Compound, Space group, Method, Volume [Å³ per atom], observed
CuAgS, #62, DFT-PBEsol, 17.0, "CuAgS (Pmc21): volume = 17.58 Å³/atom (13 K, diffraction)"
Rh3MnTi4, #123, DFT-PBEsol, 14.0, -
hexagonal close-packed Ru, -, DFT-PBEsol, 13.3, volume = 13.57 Å³/atom (diffraction)
TlSrO2Br, #11, PET-OMat-S (machine-learned potential), 25.7, -
ZrTiCrN3, #107, DFT-PBEsol, 10.1, -
Zn2Cd3MgTe5Se, #8, DFT (r2SCAN), 31.6, -
ordered BaMg0.75Zn0.25Ge, #44, SevenNet-0 (machine-learned potential), 30.9, -
SnCaLi, #187, MACE-MPA-0 (machine-learned potential), 25.2, -
FeCo2Pd2Pt, Cm, EAM (force field), 13.1, -
CaCsBr3, #63, DFT (r2SCAN), 36.2, -
NbZrHf2N3, #160, PET-OMat-S (machine-learned potential), 13.3, -
InGeTe3, R-3, rVV10, 32.9, -
VHf, #221, DFT (r2SCAN), 18.7, -
FeO, #225, DFT-PBEsol, 9.6, "volume = 10.12 Å³/atom (298 K, diffraction)"
Ba3SiS4O, #160, DFT-PBEsol, 27.4, -
TiNbWAl, F-43m, PET-OMat-S (machine-learned potential), 16.6, -
AsSe2, #12, rVV10, 26.5, -
Ta4V4Ga3Ge, P2/m, DFT (r2SCAN), 15.1, -
TaIrCuNi3, R3m, DFT (r2SCAN), 12.1, -
ordered Sr0.5Ca0.5Se1.5S0.5, #39, hybrid DFT (HSE06), 25.2, -
NbRb3Se2Te2, #42, HISS, 40.6, -
Lu3InS2O4, P1, MACE-MPA-0 (machine-learned potential), 17.0, -
ordered Mo0.75W0.25O2F2, #44, rev-vdW-DF2, 13.1, -
Ga2InAg3Se6, #12, DFT (r2SCAN), 21.1, -
NiRu2Hf3, #123, SevenNet-0 (machine-learned potential), 16.8, -
EuMg2, #194, PET-OMat-S (machine-learned potential), 28.7, volume = 30.59 Å³/atom (diffraction)
BaPbFeNbO6, F-43m, CHGNet 0.3.0 (machine-learned potential), 13.6, -
Ni4Co4PtFe7Pd4, #107, DFT-PBEsol, 12.0, -
ordered InP0.25Sb0.75, #160, PET-OMAD-S (machine-learned potential), 32.2, -
Co4MgGe6, #121, DFT-PBEsol, 14.4, -
ReMoTaS6, #8, BEEF-vdW, 19.8, -
BaCaPdAg, C2, HISS, 30.2, -